Ga2Al2AsSb3 (P3m1, #156) by PET-OMat-S (machine-learned potential) → lowest optical phonon at the zone centre (negative if imaginary) 38.74 cm⁻¹, mean lattice thermal conductivity at 300 K 16.55 W/(m K), lattice thermal conductivity across the c axis at 300 K 17.55 W/(m K), lattice thermal conductivity along the c axis at 300 K 14.56 W/(m K), mean lattice thermal conductivity at 300 K with a single isotope of each element 16.78 W/(m K)
BaSr2NiO4 (C2/c, #15), under 7.5 GPa by DFT-r2SCAN → magnetic moment 0.25 μB/atom
Cs2TeCl4Br2 (I4/mmm) by DFT-HSE06 → electron effective mass 0.62 m_e
VCuAl2 (P4/mmm) by DFT-HSE06 → volume 13.5 Å³/atom
TaNiGa (F-43m) by DFT-r2SCAN → lowest optical phonon at the zone centre (negative if imaginary) 203.4 cm⁻¹
Na6OTe2 (P-3m1) by PBEsol+D4 → formation energy -0.99 eV/atom
Ta4Cu (Fmmm) by DFT-PBEsol → bulk modulus 196 GPa
Cu3SbSe4 (P-43m, #215), lattice parameters set to Cu3AsSe4 values by v2-sregTM → density of states within about 0.2 eV of the Fermi level 0.268 states/eV per atom
CdZnSSe (Pm, #6) by DFT-r2SCAN → volume 23.9 Å³/atom
ReCoGe (P63/mmc, #194) by PET-OMat-S (machine-learned potential) → formation energy 0.17 eV/atom
LiGaS2 (lithium thiogallate) (P-4m2, #115) by PET-MAD-S 1.6+D3(BJ) (machine-learned potential) → volume 19.4 Å³/atom [expt.: LiGaS2 (Pna21): volume = 19.90 Å³/atom (diffraction)]
Sr2PdPtH8 (C2/m) by MACE-MPA-0 (machine-learned potential) → shear modulus (Hill average) 19.96 GPa, Young's modulus (Hill average) 51.24 GPa, highest zone-centre vibration of the computed cell 2104 cm⁻¹, energy of mixing from SrPtH4 and SrPdH4 in the Immm structure -0.497 meV/atom, Poisson's ratio (Hill average) 0.284, longitudinal speed of sound in a polycrystal 3.532 km/s